Simulation summary

Calculations on Sn2Cd3SeTe4 in Cm with M06-SX yield a calculated smallest direct gap of 1.648 eV.

With PBEsol, we obtain for BaCuSi2 in Cmcm an energy of formation of -0.3 eV per atom.

With HISS, we obtain for Nb2Ti3V4 in P-3m1 (biaxially strained by +1% in the (0001) plane) a calculated band gap of 0.0 eV.

Calculations on ordered Ge2.5Si0.5C2 in Cm with r²SCAN yield a density of states within about 0.2 eV of the Fermi level of 0.185 states/eV per atom.

With PET-OMAD-S (machine-learned potential), we obtain for TaRuCo2 in P4/mmm (+1.2% uniaxial strain along [100]) a lowest optical phonon at the zone centre (negative if imaginary) of 145.7 cm⁻¹.

Calculations on TaMo4Se10 in P1 (at 1.5 gigapascals) with TM yield a density of states within about 0.4 eV of the Fermi level of 0.334 states/eV per atom.

With r²SCAN, we obtain for high-pressure cubic palladium(II) fluoride a volume of 12 Å³ per atom. Measurements on PdF2 (P42/mnm) find a volume of 13.87 Å³/atom (diffraction).

With r²SCAN+rVV10, we obtain for C8H12N4 in P-1 (remark: doubtful) a hole mass (harmonic mean over directions) of 7.554 m_e.

Calculations on Sr2Au2Bi in Immm with PBEsol yield a lowest optical phonon at the zone centre (negative if imaginary) of 41.00 cm⁻¹.

With HSE06+D3, we obtain for C12H24N2S2 in P-1 a mean electron mass of 3.20 electron masses.

Calculations on Mn2C in Pnnm (under uniaxial strain of -0.8% in the [010] direction) with PBEsol yield a net moment of 1.0 μB per atom.

With optB88-vdW, we obtain for LaFeGa5 in P4/mmm (remark: not the ground state; doubtful) a calculated band gap of 0.0 eV.